Simulation summary

PET-OMAD-S (machine-learned potential) predicts that Cd2Hg2Te3S [P1] (-3% uniaxial strain along [001]) has an average volume per atom of 31.7 Å^3/atom.

HSE06+D3(BJ) predicts that P [Immm, no. 71] (at a pressure of 4 GPa) has an average volume per atom of 13.2 Å^3/atom. Measurements on P (Cmce) at ambient pressure find a volume of 19.03 Å³/atom (293 K, diffraction).

r2SCAN gives stannite CdCu2SiTe4 [I-42m, no. 121] an average volume per atom of 28.0 Å^3/atom.

MACE-MPA-0 (machine-learned potential) gives PbGe4Se3Te2 [I4mm, no. 107] an average volume per atom of 27.0 Å^3/atom.

PBEsol gives SbIn3S4Te2 [Cm, no. 8] (under uniaxial strain of +1.6% in the [001] direction) an average volume per atom of 31.4 Å^3/atom.

r2SCAN predicts that MoW2SiC4 [P3m1, no. 156] (20% unlike-species pairs, P3m1 ordering) has an average volume per atom of 12.1 Å^3/atom.

r2SCAN+D3(BJ) predicts that Xe [P63/mmc, no. 194] (at a pressure of 4 GPa) has an average volume per atom of 42.1 Å^3/atom.

r2SCAN gives Hf6Zn4InPb [I4/mmm] (+3% biaxial strain in the (001) plane) an average volume per atom of 19.6 Å^3/atom.